DFT results

Compound	Space group	Case	Functional	Remark	Result	measured
Al2InN3	Cmc2_1	ε_biax = +1% in the (001) plane	r²SCAN	-	maximum distance from N to its first-shell neighbors 1.905 Å; strain perpendicular to the (001) plane -0.621 %	-
TiW	Cmmm	uniaxial strain ε = +1.5% along [010]	EAM (force field)	without LO-TO splitting	maximum zone-center phonon frequency (no LO-TO splitting) 284 cm^-1	-
AlGaNP	P3m1	-	PET-MAD-S 1.6 (machine-learned potential)	-	formation enthalpy -0.62 eV per atom	-
Sr2ZrNbO6	P4/mmm	-	GGA-PBEsol	-	lowest q = 0 optical phonon frequency ν_opt (minus sign if imaginary) -33.81 cm^-1	-
ordered NiGe0.125Si0.875	Pm	ε_biax = +1.5% in the (100) plane	r²SCAN	-	computed Eg 0.00 eV	-
SnPbO3	Amm2	-1.2% biaxial strain in the (001) plane	CHGNet 0.3.0 (machine-learned potential)	-	E(ε) − E(0) 2.453 meV/atom; average of the two in-plane principal stresses (tension taken as positive) -2.265 GPa	-
rock-salt InN	Fm-3m	-	PET-OMAD-S (machine-learned potential)	-	volume per atom 12.6 Å^3/atom	InN (P63mc): volume = 15.39 Å³/atom (diffraction)
K4O4Sn	P-1	ε_biax = -1% in the (001) plane	GGA-PBEsol	-	effective mass of electrons 0.45 m_0	-
TiCl3	-	sheet	r²SCAN+rVV10	-	computed Eg 0.59 eV	-
AlSb	Pa-3	-	GGA-PBEsol	-	density ρ 4.650 g/cm3; avg. NN distance rNN 2.652 Å; cell parameter a 7.518 Å; minimum pair distance r_min around Al sites 2.652 Å	AlSb (cubic, F-43m): density = 4.26 g/cm³ (298 K)
Fe3Lu2Ru3Si4	P2/m	-	PET-OMat-S (machine-learned potential)	-	Hill shear modulus 86.65 GPa; Young's modulus (Voigt–Reuss–Hill average) 220.2 GPa	-
ordered RbCl0.8I0.2	P4/mmm	-	GGA-PBE	-	cell parameter a 9.680 Å; c 4.209 Å; density ρ 2.931 g/cm3; avg. NN distance rNN 3.391 Å; shortest center-to-vertex distance in the Cl coordination polyhedron 3.317 Å; maximum distance from Cl to its first-shell neighbors 4.209 Å	-
Mg2SiO4	Fd-3m	+3.6% shear strain between [001] and [110]	HSE06+D3(BJ)	-	computed Eg 6.48 eV	unstrained Mg2SiO4 (forsterite, Pnma): band gap = 8.7 eV (300 K, normal-incidence specular reflectance)
NaLiS2	P3m1	-	TPSS	doubtful: it includes the strain energy of another functional's geometry	ΔE vs. P63/mmc order 20.20 meV/atom	-
HfTe4V	P2/m	-	WC	doubtful: it includes the strain energy of another functional's geometry	formation enthalpy -0.53 eV per atom	-
S3W	Pm-3m	ε_biax = +3% in the (001) plane	SevenNet-0 (machine-learned potential)	-	E(ε) − E(0) 29.29 meV/atom; average of the two in-plane principal stresses (tension taken as positive) 5.479 GPa	-
ordered In0.4Al0.6N	R3m	+2% (0001) biaxial strain, out-of-plane dimension fixed	GGA-PBEsol	-	effective mass of electrons 0.15 m_0	-
MoSSe3Ti	P3m1	-	GFN1-xTB (tight binding)	doubtful: it relaxed to a cell whose proportions differ from the given one's by over 8%	electronic density of states near the Fermi level (within about 0.4 eV) 0.483 states/eV per atom	-
As2Ga4PSb	Pmm2	-	r²SCAN	doubtful	effective mass of electrons 0.06 m_0	-
ordered NbAs0.5P0.5	Cm	-	r²SCAN	doubtful: it includes the strain energy of another functional's geometry	formation enthalpy -0.95 eV per atom	-
ordered GaP0.2As0.8	R3m	-	GGA-PBEsol	-	formation enthalpy -0.33 eV per atom	-
AlAsIn2Sb2	Imm2	at a pressure of 1.5 GPa	LDA	-	volume per atom 28.5 Å^3/atom	-
LaIn3	Pm-3m	-	CHGNet 0.3.0 (machine-learned potential)	-	vL (polycrystal) 2.610 km/s; speed of sound (shear waves, polycrystal) 0.671 km/s; elastic Debye temperature θD 75.53 K	Debye temperature = 168.5 K (calorimetric, from lattice specific heat above 20 K)
Mn3Si	Pm-3m	-	PW91	-	elastic stiffness c12 171.1 GPa; elastic stiffness c44 135.0 GPa; highest spin moment of any atom 1.742 μB; Hill-averaged Poisson ratio 0.365	Mn3Si (DO3, Fm-3m): ordered moment = 1.72 μB (for Mn, B site)